Calculations on Ca2NiWO6 (P21/c) with r2SCAN+U yield a shear modulus G of 79 GPa and a Young's modulus (Y) of 204 GPa.
With r2SCAN+U, we obtain for TiV3O9 (C2/m, monoclinic) a shear modulus G of 54 GPa and a Young's modulus (Y) of 142 GPa.
With r2SCAN, we obtain for Ti3NbC4 (Cmmm, orthorhombic) a shear modulus G of 208 GPa and a Young's modulus (Y) of 499 GPa. Experiment gives Ti0.75Nb0.25C (alloy, Fm-3m) a Young's modulus of 497 GPa (nanoindentation).
Calculations on HfTiSb (I4/mmm) with r2SCAN yield a shear modulus G of 45 GPa and a Young's modulus (Y) of 120 GPa.
With r2SCAN+U, we obtain for NiAl8W7O32 (C2, monoclinic) a shear modulus G of 130 GPa and a Young's modulus (Y) of 329 GPa.
Calculations on Ba3FeN3 (P63/m) with r2SCAN yield a shear modulus G of 21 GPa and a Young's modulus (Y) of 53 GPa.
With r2SCAN, we obtain for LiSbO3 (Pnna, orthorhombic) a shear modulus G of 71 GPa and a Young's modulus (Y) of 177 GPa.
With r2SCAN+rVV10, we obtain for AlSiTe (R-3m) a shear modulus G of 22 GPa and a Young's modulus (Y) of 55 GPa.
Calculations on Pb7BeSn24Te32 (R3m, rhombohedral) with r2SCAN yield a shear modulus G of 19 GPa and a Young's modulus (Y) of 46 GPa.
With r2SCAN+rVV10, we obtain for ZrSi2-type HfSi2 a shear modulus G of 105 GPa and a Young's modulus (Y) of 251 GPa.
With r2SCAN, we obtain for Hf2CBi (P63/mmc, hexagonal) a shear modulus G of 56 GPa and a Young's modulus (Y) of 147 GPa.
With r2SCAN, we obtain for Ca2PuRu2 (C2/c, monoclinic) a shear modulus G of 31 GPa and a Young's modulus (Y) of 80 GPa.